Computed values

Crystal; Symmetry; System; Method; Remark; Result; measured
Al4P3Sb; Amm2; -; GFN1-xTB (tight binding); -; ΘD (elastic) 386.2 K; -
InGa5Te6; -; sheet, +1.2% biaxial strain in its plane; PBEsol; -; "directionally averaged hole effective mass (harmonic mean) 0.353 mₑ; strain energy 1.763 meV atom⁻¹; mean in-plane stress (σxx + σyy)/2 (negative in compression) 0.623 N/m"; -
AlB2; P6/mmm; -; r²SCAN; without LO-TO splitting; highest-frequency Γ mode without LO–TO splitting 1016 1/cm; highest zone-centre phonon 980 cm⁻¹ (hexagonal AlB2-type, Raman scattering)
monoclinic Hf2 Mo1 Si2 Ti1; P2_1/m, #11; -; LDA; -; net magnetic moment μ 0.0 μB/atom; -
monoclinic Al1 In1 N4 Sc2; P2/m, #10; strained +3.6% in shear between [100] and [010]; PBEsol; -; computed smallest direct gap 1.419 eV; -
Sb2 Se2 Te1; -; 2D sheet, +3% in-plane biaxial strain; LAK; doubtful; E_vac − E_CBM 5.2 eV; -
orthorhombic Cu6 Si1 Sn1; Pmm2, #25; uniaxial strain ε = -1.2% along [010]; PET-OMAD-S (machine-learned potential); -; mean atomic volume 13 Å^3/atom; -
tetragonal O9 Pb3 Ti2 Zr1; P4mm, #99; -; PBEsol; -; formation energy per atom -2.5 eV/atom; -
monoclinic Al1 Ga1 N3 Sc1; Cc, #9; -; vdW-DF2; -; formation energy per atom -1.5 eV/atom; -
rock-salt aluminium nitride; -; uniaxial strain ε = +2% along [111]; PBE+D3; -; mean atomic volume 8 Å^3/atom; unstrained AlN (P63mc): volume 10.43 Å³/atom (diffraction)
WAg; Pm-3m; -; PBEsol+SOC; -; computed band gap 0.0 eV; -
cubic TcN (technetium mononitride); F-43m, #216; -; AM05; -; computed band gap 0.0 eV; -